Computed values

| Formula | Symmetry | measured | Method | Computed E_gap [eV] |
|---|---|---|---|---|
| orthorhombic Ba₂ZnBiSb | No. 36 | - | DFT-HSE06 | 0.56 |
| monoclinic NaAuS₂ | No. 14 | - | DFT-r2SCAN | 1.44 |
| ZnSO4·H2O | C2/c | - | GW (G₀W₀@r2SCAN) | 8.11 |
| hexagonal TlScS₂ | No. 194 | band gap 1.51 eV (optical) | DFT-HSE06 | 1.44 |
| orthorhombic Cd₂(SeO₃)F₂ | No. 62 | - | DFT-HSE06 | 5.03 |
| rhombohedral NiTeO₂ | No. 166 | - | DFT-HSE06 | 0.00 |
| orthorhombic Ba₃MnN₄ | No. 61 | - | DFT-HSE06 | 1.06 |
| monoclinic RbTl₂UCl₈ | No. 10 | - | DFT-HSE06 | 1.96 |